Computed values

When a neutral tantalum vacancy defect (Vac(Ta)) (site 1 of 3) in C6NbTa3Ti2 [P3m1] (48 atoms per supercell, pure elements as reference) is calculated with PET-OMAD-S (machine-learned potential), the formation energy is 4.84 eV.

We ran TPSS on a neutral Bi vacancy in In2SbBi [I-42d] (32-atom cell) and found that its computed energy of the lowest unoccupied state relative to the highest occupied state is 0.000 eV.

When K2O4OsRb [I-4m2] is calculated with PBEsol, the average volume per atom is 18.3 Å3/atom.

We ran WC on the (11-20) surface of K4BeP2 [R-3m] (5.5 Å film) and found that its CBM depth below vacuum is 1.38 eV.

We ran PET-OMat-S (machine-learned potential) on scandium replacing strontium (Sc(Sr)) in As2Cu2LaSr [P-3m1] (1-in-4 replacement) and found that its substitution energy is 0.89 eV.

We ran r2SCAN on a 2D sheet of titanium monotelluride [P4/nmm] (1L) and found that its WF is 3.80 eV.

We ran PBEsol on a neutral gold vacancy defect (Vac(Au)) (site 2 of 2) in Au6InMg [P-6m2] (24 atoms per supercell, pure elements as reference) and found that its formation energy is 0.57 eV.

When neutral nickel on the gallium site (Ni(Ga)) (12-fold site) in Ga5NiU [P4/mmm] (28 atoms per supercell, pure elements as reference) is calculated with r2SCAN (remark: not the ground state; doubtful), the formation energy is 0.31 eV.

When tin replacing aluminum (Sn(Al)) in AlAsInP [I212121] (1-in-8 replacement) is calculated with HSE06 (remark: doubtful: it includes the strain energy of another functional's geometry), the substitution energy is 2.35 eV.

When GaLa2MnO6 [R-3] is calculated with PBEsol, the electronic density of states near the Fermi level (within about 0.4 eV) is 0.191 states/eV per atom, the spin polarization near the Fermi level is 82.85 % and the largest on-site spin moment is 3.310 μB.

We ran r2SCAN on BiScSe3 (100) [P21/m] (d_slab = 13.0 Å) and found that its CBM depth below vacuum is 5.28 eV.

We ran HSE06 on a neutral strontium vacancy defect (Vac(Sr)) in LaO6Sr2Ta [P21/c] (supercell of 40 atoms) and found that its computed energy of the lowest unoccupied state relative to the highest occupied state is 2.229 eV and its net μ_spin per cell is 0.000 μB.

When Co3Cu2 (10-11) [R-3m] (d_slab = 6.4 Å) is calculated with PBEsol, the electronic density of states near the Fermi level (within about 0.2 eV) is 1.013 states/eV per atom, the spin polarization near the Fermi level is -68.96 % and the largest on-site spin moment is 1.820 μB.

We ran PBEsol0 on selenium replacing sulfur (Se(S)) (site 3 of 3) in CuLa3S7Si [P63] (1-in-28 replacement) and found that its computed width of the largest electronic gap close to EF is 3.236 eV and its computed energy of the lowest unoccupied state relative to the highest occupied state is 3.236 eV.

As measured, bulk SbSiTe3 (R-3) has a band gap of 0.6 eV (powder, optical absorption edge). We ran vdW-DF2 on a 2D sheet of SbSiTe3 [R-3] (4-layer slab) and found that its computed lowest direct band-gap energy E_dir is 0.760 eV.

When C2SiZr4 [P21/m] is calculated with LDA, the electronic density of states near the Fermi level (within about 0.4 eV) is 0.506 states/eV per atom.

When CoIrTi4 [P4/mmm] is calculated with PET-OMat-S (machine-learned potential), the lowest Γ-point phonon frequency excluding acoustic modes (imaginary reported as negative) is 109.0 cm^-1.

We ran r2SCAN on ZrMn6AlSn5 [P-6m2] and found that its electronic density of states near the Fermi level (within about 0.4 eV) is 0.643 states/eV per atom, its spin polarization near the Fermi level is -41.06 % and its largest on-site spin moment is 3.623 μB.

When CrIrSiV (110) [F-43m] (d_slab = 8.2 Å) is calculated with vdW-DF-C09 (remark: doubtful: it includes the strain energy of another functional's geometry), the surface energy γ is 2.91 J/m^2.

When neutral argon in an interstitial position (Ar(i)) in Br6Ca2Mn [P-31m] (supercell of 27 atoms) is calculated with r2SCAN+rVV10, the maximum host-atom displacement is 0.190 Å.

We ran LDA+U on FeLiO6Sn2 (001) [C2/c] (d_slab = 5.5 Å) (remark: not the ground state) and found that its magnetic moment is 0.50 μB per atom.

When NbPt6Ta2W3 [C2/m] is calculated with PBEsol, the computed band-gap energy is 0.00 eV.

When Au2PdZn6 (100) [C2/m] (d_slab = 16.7 Å) is calculated with HSE06 (remark: doubtful: it includes the strain energy of another functional's geometry), the surface energy γ is 1.21 J/m^2.

We ran r2SCAN on neutral niobium on the titanium site (Nb(Ti)) (site 1 of 3) in NbSi6Ti5 [Immm] (24 atoms per supercell, pure elements as reference) and found that its formation energy is 0.30 eV.